Within PW91, Pt$_{3}$ScAgO$_{8}$ (space group R3m) is found to have a formation energy per atom of -1.06 eV/atom.
Within MACE-MPA-0 (machine-learned potential), Ti$_{2}$SrCaO$_{6}$ (space group Pmm2) (under uniaxial strain of +2.25% in the [100] direction) is found to have an atomic volume of 12.3 Å³/atom.
Within HSE03, rutile TiO2 (space group P42/mnm) (+3.6% biaxial strain in the (001) plane) is found to have a calculated direct gap E$_{g}$,dir of 3.103 eV. Experimentally, unstrained TiO2 (rutile, P42/mnm) has a smallest direct gap of 3.2 eV.
LiCdPO4 (space group I-4) was studied in MACE-MPA-0 (machine-learned potential), where its lowest zone-center optical phonon frequency (negative if imaginary) equals 131.5 cm⁻¹.
Within SevenNet-l3i5 (machine-learned potential), NiCoFe$_{2}$ (space group P2/m) is found to have a K$_{0}$ of 223 GPa.
Within PET-OMat-S (machine-learned potential), NbAs (niobium arsenide) (space group I4$_{1}$md) is found to have a Hill shear modulus of 86.38 GPa, a Young's modulus E in the Hill approximation of 219.8 GPa, a single-crystal elastic constant C11 of 258.2 GPa, a single-crystal elastic constant C12 of 153.2 GPa, a single-crystal elastic constant C13 of 108.1 GPa and a single-crystal elastic constant C33 of 213.0 GPa.
Cd$_{4}$MgSe$_{2}$Te$_{3}$ (space group I$\bar{4}$m2) was studied in PET-MAD-S 1.6 (machine-learned potential) (remark: without LO-TO splitting), where its ω$_{max}$(Γ) equals 276 cm⁻¹.
Within GGA-PBEsol, a free-standing 2D crystal of PtZrSe$_{2}$Te$_{2}$ (remark: doubtful) is found to have an ionization potential of 4.71 eV.
Within MACE-MPA-0 (machine-learned potential), Al$_{4}$Ga$_{3}$InN$_{8}$ (space group Cm) is found to have an atomic volume of 11.7 Å³/atom.
Within HSE06@PBE, hexagonal lanthana (space group P$\bar{3}$m1) (under uniaxial strain of +2% in the [11$\bar{2}$0] direction) is found to have a calculated direct gap E$_{g}$,dir of 5.791 eV. As measured, La2O3 (C-form, Ia-3) has an optical gap of 5.6 eV (film, onset of strong absorption, UV absorption edge).
Within GGA-PBE, a free-standing 2D crystal of MoWS$_{4}$ (biaxially strained in plane by +1%) is found to have a mean NN distance of 2.420 angstrom, a thickness d from the bottommost to the topmost atom of 3.112 angstrom, a smallest first-neighbour distance of molybdenum of 2.422 angstrom and a distance from Mo to its farthest first-shell neighbor of 2.429 angstrom.
Within r²SCAN, Zn2SSe (space group R3m) is found to have an atomic volume of 21.1 Å³/atom.
Rb4ZrSe4 (space group P-43m) was studied in GGA-PBEsol, where its ρ equals 3.747 g/cm3, its mean NN distance equals 2.944 angstrom, its lattice parameter along the a axis equals 6.924 angstrom and its average distance from the Zr site to its 4 nearest neighbors equals 2.527 angstrom.
Within PBE+D3(BJ), Na (space group Fm-3m) is found to have a D(E) averaged from about 0.2 eV below to about 0.2 eV above E$_{F}$ of 0.438 states/eV per atom, an average v$_{F}$ of 10.84 10⁵ m/s, an orientationally averaged unscreened plasma frequency of 6.279 eV, a ⟨ρλ⟩ (orientational average) of 13.18 10⁻¹⁶ Ω m² and a structural energy difference ΔE relative to the bcc phase of 2.87 meV/atom. Experimentally, Na (bcc, Im-3m) has a plasma energy of 5.71 eV (optical).
Within GGA-PBEsol, PbGeSi$_{4}$N$_{8}$ (space group F$\bar{4}$3m) is found to have a static k value of 14.5.
Within PBE+D3(BJ), Sn$_{4}$S$_{5}$Se$_{3}$ (space group P3m1) (remark: doubtful: the gap is so narrow that the bands may be inverted) is found to have an average electron effective mass of 0.33 m0.
Zn$_{2}$ScGe (space group P4/mmm) was studied in GGA-PBE, where its D(E) averaged from about 0.2 eV below to about 0.2 eV above E$_{F}$ equals 0.292 states/eV per atom and its average v$_{F}$ equals 8.462 10⁵ m/s.
Within LDA, Pt$_{2}$Mn$_{3}$W$_{3}$ (space group P$\bar{6}$m2) is found to have a calculated E$_{g}$ of 0.00 eV.
SrSnO$_{3}$ (strontium stannate) (space group I4/mcm) (in the SrTiO$_{3}$ lattice) was studied in GGA-PBE, where its lowest zone-center optical phonon frequency (negative if imaginary) equals -115.3 cm⁻¹, its mean high-frequency relative permittivity equals 4.067, its n$_{∞}$ (orientational average) equals 2.017 and its refractive index difference n$_{e}$ − n$_{o}$ equals 0.022.
Within LDA, Ni$_{2}$CoMn (space group Pmmm) (under uniaxial strain of +0.75% in the [010] direction) is found to have a D(E) averaged from about 0.2 eV below to about 0.2 eV above E$_{F}$ of 1.407 states/eV per atom, an average v$_{F}$ of 1.938 10⁵ m/s, a spin polarization near E$_{F}$ of 2.70 % and a highest spin moment of any atom of 2.648 μ_B.
GeSb$_{2}$SeTe$_{3}$ (space group R3m) was studied in vdW-DF, where its atomic volume equals 34.7 Å³/atom.
Hf3ZrO8 (space group P-4m2) (+1% uniaxial strain along [100]) was studied in PET-OMat-S+D3(BJ) (machine-learned potential), where its atomic volume equals 11.1 Å³/atom.
Within GGA-PBEsol, ZnCuO$_{2}$ (space group P3m1) is found to have a total density of states (TDOS) at E$_{F}$ of 0.632 states/eV per atom, an average v$_{F}$ of 2.280 10⁵ m/s, a Hill shear modulus of 30.66 GPa, a Young's modulus E in the Hill approximation of 85.99 GPa, a single-crystal elastic constant C11 of 193.3 GPa and a single-crystal elastic constant C12 of 132.0 GPa.
monoclinic strontium dicarbide was studied in RPBE, where its atomic volume equals 20.5 Å³/atom. As measured, it has a volume of 19.25 Å³/atom (diffraction).